Crystal & Symmetry & Case & Functional & Result & measured \\
\hline
rock-salt CsF & Fm-3m & - & SCAN & isotropic shear modulus 11.2 GPa; isotropic Young's modulus 29.6 GPa; isotropic Poisson's ratio 0.321; elastic constant C11 54.7 GPa; elastic constant C12 14.1 GPa; elastic constant C13 14.1 GPa & shear modulus 9.61 GPa (NaCl structure, polycrystal, 298 K, Voigt-Reuss-Hill average of single-crystal constants, from single-crystal elastic constants), Young's modulus 25.41 GPa (NaCl structure, polycrystal, 298 K, Voigt-Reuss-Hill average of single-crystal constants, from single-crystal elastic constants), Poisson's ratio 0.323 (NaCl structure, polycrystal, 298 K, Voigt-Reuss-Hill average of single-crystal constants, from single-crystal elastic constants), C11 44.06 GPa (NaCl structure), C12 13.8 GPa (NaCl structure) \\
L21 AlHfNi2 & - & - & HSEsol & volume 13.5 Å³/atom & - \\
ZnSm2BaO5 & #62 & - & DFT-PBE & electronic permittivity 4.65 & - \\
Pt3Tm & #221 & - & OFR2 & volume 16.4 Å³/atom & volume 16.48 Å³/atom (diffraction) \\
γ-CsPbI3 & Pnma & on the r2SCAN+rVV10 structure & CAM-B3LYP & computed least direct gap 4.68 eV & - \\
RuIn3 & P42/mnm & - & LAK & lattice constant a 7.156 Å; lattice constant c 7.459 Å & a = 7.003, c = 7.247 Å (diffraction) \\
1T-vanadium diselenide & - & - & PBE+D3 & bulk modulus 46 GPa & bulk modulus 46.5 GPa (1T trigonal, 300 K, high-pressure powder x-ray diffraction) \\
HgIn2S4 & Fd-3m & on the r2SCAN structure & G0W0 from r2SCAN, plus r2SCAN's shift by spin-orbit coupling & computed least direct gap 1.71 eV & smallest direct gap 1.75 eV (optical reflection) \\